Within PBE, Pt3Cu3SnSb in Pmm2 is found to have a D_calc of 13.18 g/cm3, an average nearest-neighbor distance ⟨d_NN⟩ of 2.703 Å, a lattice constant a of 4.476 Å, a unit-cell edge length b of 5.935 Å, a cell parameter along the c axis of 4.820 Å and a mean Cu-site bond distance (CN = 12) of 2.815 Å.
Within WC, W2CoSi in F-43m is found to have a net magnetic moment μ of 0.22 Bohr magnetons per atom.
Within PBEsol, titanium orthosilicate in I41md is found to have a ΔE_f of -2.86 eV per atom.
Within PBEsol, rock-salt stannous sulfide ((001) in-plane biaxial strain of -1%) is found to have a D_calc of 5.418 g/cm3, an average nearest-neighbor distance ⟨d_NN⟩ of 2.837 Å, a min. S–1NN distance of 2.837 Å, a distance from S to its farthest first-shell neighbor of 2.871 Å and a lattice strain perpendicular to the (001) planes of 0.184 %. As measured, unstrained SnS (orthorhombic, Pnma) has a density of 5.08 g/cm³.
MnTe in I-4m2 was studied in LDA, where its bulk modulus K equals 48 GPa. Experiment gives MnTe (P63/mmc) a bulk modulus of 54 GPa.
A two-dimensional (2D) nanosheet of gallium monoselenide (uniaxial strain ε_xx = -0.5%, x ∥ shortest lattice vector) was studied in HSE06@PBE, where its IP equals 6.29 eV.
CaNi2As2O8 in R-3 was studied in r²SCAN, where its net magnetic moment μ equals 0.00 Bohr magnetons per atom.
Within AM05, VSnO4 in Cmmm (at p = 3 GPa) is found to have a net magnetic moment μ of 0.17 Bohr magnetons per atom.
EuLa2Te4 in I-42d was studied in PBE+U, where its average volume per atom equals 33.2 Å³/atom.
Within r²SCAN, InGaNSb in P3m1 ((0001) in-plane biaxial strain of -1%) (remark: doubtful) is found to have a ⟨v_F⟩ of 4.631 10⁵ m/s.
Within LDA, scandium orthotantalate in P-4m2 is found to have a frequency of the lowest Γ-point optical mode (negative values denote imaginary frequencies) of -113.6 cm-1.
MoSeTe in R3m ((0001) in-plane biaxial strain of -2.4%) was studied in PBE+D3(BJ), where its average volume per atom equals 20.9 Å³/atom.
WSSe in P-6m2 ((0001) in-plane biaxial strain of +4.5%) was studied in PBE, where its calculated direct band gap equals 1.052 eV. Measurements on WSSe (alloy, P63/mmc) find an optical gap of 1.77 eV (1 layer, micro-photoluminescence peak).
Within r²SCAN, zinc-blende ZnS is found to have a ΔE_f of -1.00 eV per atom. In the lab, it shows a formation enthalpy of -203 kJ/mol, or -1.05 eV/atom (zinc blende, 298 K).
Within GLLB-SC, zinc-blende aluminum monophosphide is found to have a calculated electronic band gap of 2.77 eV. In the lab, it shows a band gap of 2.45 eV (zincblende, 298 K, indirect).
Fe3PtPd4Ni4 in Pmm2 (+2.25% shear, axes [100] and [010]) was studied in AM05, where its density of states N(E) averaged over approximately E_F ± 0.4 eV equals 0.963 states/eV per atom, its DOS spin polarization near E_F equals -57.79 % and its maximum local spin moment equals 3.279 Bohr magnetons.